DFT results

crystal; symmetry; case; functional; result; measured
Pd1 Pt1 Te2; P-3m1; -; SevenNet-0 (machine-learned potential); "C44 7.11 GPa; Hill-averaged Poisson ratio 0.460; longitudinal sound velocity vl (polycrystalline) 3.321 km s⁻¹; transverse wave speed cT in a polycrystalline solid 0.901 km s⁻¹; Debye temperature derived from elastic moduli 108.6 K"; -
As1 Ga1; -; -; MACE-MPA-0+D3(BJ) (machine-learned potential); mean atomic volume 22.8 Å^3/atom; volume 22.59 Å³/atom (diffraction)
ordered AlP0.25Sb0.75; Pmm2; biaxial ε∥ = +2%, (001) plane; HSE06@PBE; computed band gap 1.23 eV; -
ordered Sc0.25Al0.75N; Cm; -; HSE03; computed band gap 4.78 eV; -